Computed values

hexagonal MoSSe in P-6m2, uniaxial [0001] strain of +1%, laterally clamped by GFN1-xTB (tight binding) (remark: doubtful: it relaxed to a cell whose proportions differ from the given one's by over 8%) => lowest zone-center optical phonon frequency (negative if imaginary) 17.28 cm^-1
rhombohedral SnCdFe4Mn2 in R-3m by MACE-MPA-0 (machine-learned potential) (remark: without LO-TO splitting) => top zone-centre optical mode 224 cm^-1
trigonal Mo2SSe3 in P3m1 by PBE+D3(BJ) => volume per atom 19 A^3/atom
Bi in Pm-3m, at 10 GPa by GGA-PBE (remark: doubtful) => N(E) within ~0.2 eV of E_F 0.493 states/eV per atom
NaCl-type LaS, (001) in-plane biaxial strain of +2% by r²SCAN => volume per atom 26 A^3/atom; vs lab value: unstrained LaS (Fm-3m): volume = 24.24 Å³/atom (diffraction)
tetragonal TiSrO3 in P4mm by HSE => computed energy band gap 3.2 eV; vs lab value: TiSrO3 (perovskite): band gap = 3.2 eV (indirect, approximate)
Cd2SSe in R-3m by r²SCAN => elastic constant C33 120.9 GPa, elastic constant C44 37.25 GPa, Poisson's ratio (Voigt–Reuss–Hill average) 0.296, longitudinal wave velocity of the polycrystalline aggregate 4.383 km/s, v_t (polycrystal) 2.359 km/s, Debye characteristic temperature from elastic data 281.0 K
monoclinic AlGa2LuO6 in Cm, (001) in-plane biaxial strain of -3% by PBE+D3(BJ) => volume per atom 11 A^3/atom
trigonal MoW2NbS8 in P3m1, (0001) in-plane biaxial strain of +1.6% by PBE+D3(BJ) => strain energy E_s 7.370 meV/atom, half-trace of the in-plane stress tensor (compression negative) 4.271 GPa
LiPtGa2 in Fm-3m by SevenNet-0 (machine-learned potential) => elastic constant C11 95.51 GPa, elastic constant C12 100.1 GPa, elastic constant C44 40.48 GPa
IrPtSi2 in P21/m, +2% biaxial strain in the (010) plane by MACE-MPA-0 (machine-learned potential) => volume per atom 15 A^3/atom
hexagonal NbTi9 in P-6m2 by SCAN => N(E) within ~0.2 eV of E_F 1.104 states/eV per atom
rhombohedral GaIn3Se2S2 in R3m, (0001) in-plane biaxial strain of +1% by MACE-MPA-0+D3(BJ) (machine-learned potential) => strain energy E_s 1.721 meV/atom, half-trace of the in-plane stress tensor (compression negative) 0.994 GPa
monoclinic CoFeK2Se4 in C2, (001) in-plane biaxial strain of -1.2% by MACE-MPA-0 (machine-learned potential) => strain energy E_s 0.759 meV/atom, half-trace of the in-plane stress tensor (compression negative) -0.365 GPa
C in R-3m, started as R-3m (form 1) by AIREBO (force field) (remark: doubtful: it includes the strain energy of another functional's geometry) => relative energy E_rel (reference: P63/mmc structure) 0.24 meV/atom
cubic TaZrCl6 in Fm-3m by GGA-PBE => N(E) within ~0.2 eV of E_F 0.531 states/eV per atom, arithmetic mean of the Voigt and Reuss shear moduli 26.24 GPa, Young's modulus E in the Hill approximation 68.41 GPa, elastic constant C11 140.7 GPa, elastic constant C12 16.85 GPa, elastic constant C44 13.48 GPa